Simulation summary

[PBE+D3(BJ)] Ga4TeSeS2 (P3m1), under biaxial strain of -1.2% in the (0001) plane: calculated band gap Eg = 0.4 eV
[r2SCAN] B3AlP2Sb2 (Amm2): density of states within about 0.2 eV of the Fermi energy = 0.151 states/eV per atom
[PBE+U] Sr2NiAlO5 (Ima2): average volume per atom = 13 Å^3/atom
[r2SCAN] ScMnCo (Imma) (remark: not the ground state): density of states within about 0.2 eV of the Fermi energy = 0.797 states/eV per atom, DOS spin polarization near EF = -22.26 %, largest local spin magnetic moment μ_spin = 1.887 μB
[PBE] α-manganese telluride (P63/mmc), under uniaxial strain of -4.5% in the [0001] direction, other dimensions fixed (remark: doubtful): density of states within about 0.2 eV of the Fermi energy = 0.283 states/eV per atom
[LDA] spinel zinc indate: average volume per atom = 12 Å^3/atom
[LDA (VWN)] LaCuOSe (P4/nmm): electron band mass = 0.57 m_0
[optB88-vdW] ScVB4 (Pmmm): density of states within about 0.2 eV of the Fermi energy = 0.205 states/eV per atom
[r2SCAN+D3(BJ)-ATM] rocksalt tantalum carbide (Fm-3m): density of states within about 0.2 eV of the Fermi energy = 0.302 states/eV per atom, average Fermi velocity = 10.04 10⁵ m/s
[PBEsol] LiFeS2O8 (C2/m), under biaxial strain of -1.5% in the (100) plane: magnetization M = 0.4 μB/atom
[HSEsol] BiSbSeTe2, two-dimensional crystal, biaxial in-plane strain ε = +4%: calculated minimum direct energy gap = 1.237 eV
[GLLB-SC] KBiTi2O6 (Fm-3m), at a pressure of 2 GPa (remark: doubtful): harmonic average of the effective mass of holes over crystal directions = 1.635 m_0
[PBE+D3(BJ)] WMo2VTe8 (Pm), under biaxial strain of +0.5% in the (001) plane: density of states within about 0.4 eV of the Fermi energy = 0.366 states/eV per atom, energy relative to the unstrained structure = 0.623 meV per atom, average of the two in-plane principal stresses (tension taken as positive) = 0.821 GPa
[PBE] Pb6S3SeTe2 (P2/m), +3% biaxial strain in the (001) plane, other dimensions held: average nearest-neighbor distance = 3.124 Å, minimum first-shell distance around S = 3.052 Å, longest S–X distance (X = first-shell neighbor) = 3.197 Å
[PET-OMat-S (machine-learned potential)] Nb5Mo3 (R32): GH = 49.24 GPa, Young's modulus E in the Hill approximation = 136.5 GPa, elastic stiffness constant C11 = 261.1 GPa, elastic stiffness constant C12 = 160.0 GPa, elastic stiffness constant C13 = 177.4 GPa, elastic stiffness constant C33 = 242.2 GPa
[vdW-DF-cx] Pd2GeSi (Pmn21): density of states within about 0.2 eV of the Fermi energy = 0.247 states/eV per atom
[PBEsol] Ti5Al2C3 (R-3m), +1% biaxial strain in the (10-10) plane, other dimensions held: density of states within about 0.2 eV of the Fermi energy = 0.336 states/eV per atom, energy relative to the unstrained structure = 3.045 meV per atom, average of the two in-plane principal stresses (tension taken as positive) = 3.717 GPa
[PET-MAD-S 1.6 (machine-learned potential)] TiTaAl4 (Amm2): K0 = 116 GPa
[LDA] alpha-gallium phosphate (P3121), at a pressure of 4 GPa: softest optical mode frequency at q = 0 (negative if unstable) = 54.36 cm-1, orientationally averaged electronic relative permittivity εr,∞ = 2.921, static refractive index n(0) averaged over directions = 1.709, signed birefringence (nε − nω) = 0.022 [expt.: GaPO4 (P3121) at ambient pressure: electronic permittivity = 2.57 (optical); GaPO4 (quartz type, P3121) at ambient pressure: refractive index = 1.603 (at 589 nm)]
[PBE] SnGeSe4, two-dimensional crystal, biaxial in-plane strain ε = -2.4% (remark: without LO-TO splitting): ω_max(Γ) = 283 cm-1
[LDA] SiO2 (silica) (Ima2), shear strain of +4.5% between the [001] and [100] directions: calculated band gap Eg = 6.4 eV [expt.: unstrained SiO2 (phase not stated): band gap = 9.0 eV (300 K)]
[PBEsol] RbCdBr3 (rubidium cadmium bromide) (Pm-3m): average volume per atom = 33 Å^3/atom
[r2SCAN] HfZr5N6 (P-6m2), (10-10) biaxial strain, ε∥ = +3.6%, ε⊥ = 0: average nearest-neighbor distance = 2.301 Å, minimum first-shell distance around Hf = 2.277 Å, longest Hf–X distance (X = first-shell neighbor) = 2.340 Å
[r2SCAN] rocksalt sodium chloride (Fm-3m): average volume per atom = 22 Å^3/atom [expt.: volume = 22.42 Å³/atom (295 K, diffraction)]